First-principles data

Formula & Symmetry & Case & Method & Remark & Result & observed \\
\hline
PtZn₃ & P4/mmm & - & DFT-PBEsol & - & Debye temperature from elastic constants 219.5 K & - \\
Co₄Ge₄Zr₃ & Immm & -1.6% biaxial strain in the (001) plane & DFT (r2SCAN) & - & longest Ge bond length in the first coordination shell 2.844 Å; out-of-plane strain normal to (001) 1.008 % & - \\
3R-AgAlO₂ & - & -0.8% biaxial strain in the (0001) plane & PET-MAD-S 1.6+D3(BJ) (machine-learned potential) & - & lattice thermal conductivity (κxx + κyy + κzz)/3 at room temperature 54.62 W/m-K; 300 K lattice thermal conductivity (LTC) transverse to the c axis 59.07 W/m-K; c-axis phonon thermal conductivity κph at room temperature 45.73 W/m-K; isotopically pure lattice thermal conductivity κ_pure at room temperature, averaged over x, y and z 55.40 W/m-K & - \\
B₄Ta₃ & Immm & - & r²SCAN+SOC & - & density of states within about 0.4 eV of the Fermi energy 0.258 states/eV per atom & - \\
CaClCs₂I₃ & Immm & - & hybrid DFT (HSE06) & - & average electron effective mass 0.34 m0 & - \\
spinel GeMg₂O₄ & - & - & DFT (r2SCAN) & - & V/N 10.0 Å3/atom & volume = 10.01 Å³/atom (diffraction) \\
CaO₆PbSrZr & R3 & +0.8% uniaxial strain along [1-100] & DFT (r2SCAN) & - & strain energy 0.514 meV/atom; longitudinal stress in uniaxial tension (+) or compression (−) 1.462 GPa & - \\
ordered Sn₀.₄Si₀.₆ & Imm2 & at 1.5 GPa & HISS & doubtful & computed bandgap 0.35 eV & - \\
BiTiZn & I4/mmm & +3.6% shear strain between [110] and [001] & DFT-PBEsol & - & lowest zone-center optical phonon frequency (negative if imaginary) 66.46 cm^-1 & - \\
HfNbO₄ & I4̄m2 & - & AM05 & - & elastic stiffness c33 158.8 GPa; elastic stiffness c44 23.99 GPa; Poisson's ratio from the Hill-averaged bulk and shear moduli 0.429; longitudinal sound speed in the polycrystalline material 5.540 km/s; isotropic aggregate VS 1.952 km/s; Debye temperature from elastic constants 278.2 K & - \\
BeMn₃Se₄ & Cm & - & hybrid DFT (HSE06) & - & computed bandgap 3.12 eV & - \\
ordered W₀.₅Mo₀.₅S₂ & P6̄m2 & -3% uniaxial strain along [11-20] & r²SCAN+D3(BJ) & - & unit-cell parameter a 3.162 Å; unit cell dimension c 12.41 Å; D_calc 6.427 g/cm^3; average nearest-neighbour interatomic distance 2.386 Å; distance from sulfur to the closest atom in its first coordination shell 2.384 Å; longest S bond length in the first coordination shell 2.415 Å & - \\
Cu₂Ga₂S₃Te & P3m1 & - & DFT (LDA) & - & density of states within about 0.2 eV of the Fermi energy 0.262 states/eV per atom & - \\
tetradymite-type Bi2Te2Se & R-3m & +1.8% shear strain between [11-20] and [1-100] & r²SCAN+D3(BJ) & - & lowest zone-center optical phonon frequency (negative if imaginary) 36.32 cm^-1 & - \\
CGe₂Si₂Zr & Imm2 & +3% biaxial strain in the (100) plane & DFT (r2SCAN) & - & V/N 19.6 Å3/atom & - \\
Cu₆S₄Se₄SnW & Imm2 & - & vdW-DF2 & - & V/N 23.9 Å3/atom & - \\
GaInP₃Sc & P6₃mc & - & PET-MAD-S 1.6 (machine-learned potential) & without LO-TO splitting & highest optical phonon frequency at Γ 383 cm^-1 & - \\
AlGa₂N₃ & I4̄m2 & - & SevenNet-0 (machine-learned potential) & - & V/N 11.3 Å3/atom & - \\
Na2YLiI5Br & P1 & - & TM & doubtful: it includes the strain energy of another functional's geometry & heat of formation -1.60 eV per atom & - \\
CoMnNiPt & Pmmm & +1.5% biaxial strain in the (001) plane, other dimensions held & optB86b-vdW & - & density of states within about 0.2 eV of the Fermi energy 1.292 states/eV per atom; avg. Fermi velocity vF 2.451 10⁵ m/s; electron spin polarization in an energy window around EF 19.26 %; largest on-site spin moment 2.997 Bohr magnetons; strain energy 7.578 meV/atom; half-trace of the in-plane stress tensor (compression negative) 6.146 GPa & - \\
Au₅La & P6/mmm & - & DFT (r2SCAN) & - & ρ × λ parallel to the c axis 8.738 10⁻¹⁶ Ω m² & - \\
AlNbO₄ & I4̄m2 & started as Imm2 & hybrid DFT (HSE06) & doubtful: it includes the strain energy of another functional's geometry & heat of formation -2.92 eV per atom & - \\
LaNaO₄V & P4/nmm & - & hybrid DFT (HSE06) & not the ground state & magnetic moment per atom 0.14 μB/atom & - \\
Ca2YS3 & P-3m1 & - & DFT (LDA) & without LO-TO splitting & highest optical phonon frequency at Γ 319 cm^-1 & - \\